DD-PBE0 run on beta-BeO, (001)-plane biaxial strain: +2.4%, cell clamped out of plane finished: calculated minimum direct band gap = 10.22 eV; vs lab value: unstrained BeO (P63mc): band gap 10.4 eV
HSE run on rhombohedral InGa3N4 (#160), [1-100]–[11-20] shear strain: +0.75% finished: calculated minimum direct band gap = 1.735 eV, elastic strain energy = 0.233 meV/atom, shear stress component = 0.800 GPa; vs lab value: InGa3N4 (alloy, P63mc): band gap 2.55 eV (film, 105 nm, 295 K, optical transmission)
RS-DDH run on monoclinic Sr5MgO6 (#12), (100)-plane biaxial strain: +3%, cell clamped out of plane finished: calculated minimum direct band gap = 5.541 eV
DD-RSH-CAM run on rhombohedral Ba2MgB2O6 (#166) finished: calculated minimum direct band gap = 8.367 eV